First-principles data

With PET-OMat-S (machine-learned potential), we obtain for Cd4S2SeTe (space group Cm) ((001)-plane biaxial strain: -1%) a volume per atom of 29.2 A^3/atom.
With Stillinger-Weber (force field), we obtain for Zn6S5Te (space group Cm) (+1% uniaxial strain along [100]) a volume per atom of 21.5 A^3/atom.
With SevenNet-0 (machine-learned potential), we obtain for PbGeO4 (space group Cmmm) a volume per atom of 12.1 A^3/atom.
Calculations on Si5C (space group I-4m2) (uniaxial [001] strain of +2%, laterally clamped) with optB88-vdW yield a calculated band gap of 0.00 eV.
Calculations on NiZr2 (space group I4/mcm) with TPSS yield a density of states within about 0.2 eV of the Fermi energy of 1.010 states/eV per atom.
With HSE06 hybrid DFT, we obtain for FeBiO2S (space group P4mm) (+4.5% [110] uniaxial strain) a calculated band gap of 2.60 eV.
With PBE+D3(BJ), we obtain for MoReS3Se (space group P3m1) (+1.2% biaxial strain in the (0001) plane) a cell length a of 3.210 Å, a lattice constant c of 24.13 Å, a mass per unit volume of 7.056 g cm⁻³, a mean nearest-neighbour distance of 2.421 Å, a minimum first-shell distance around S of 2.369 Å and a maximum first-shell S–neighbour separation r_max of 2.414 Å.
Calculations on wurtzite BP (space group P63mc) (+1% biaxial strain in the (0001) plane, other dimensions held) with r2SCAN meta-GGA (remark: without LO-TO splitting) yield a top zone-centre optical mode of 799 cm^-1. When unstrained BP (zinc blende, F-43m) is measured, the highest zone-centre phonon is 794 cm⁻¹ (300 K, Raman scattering).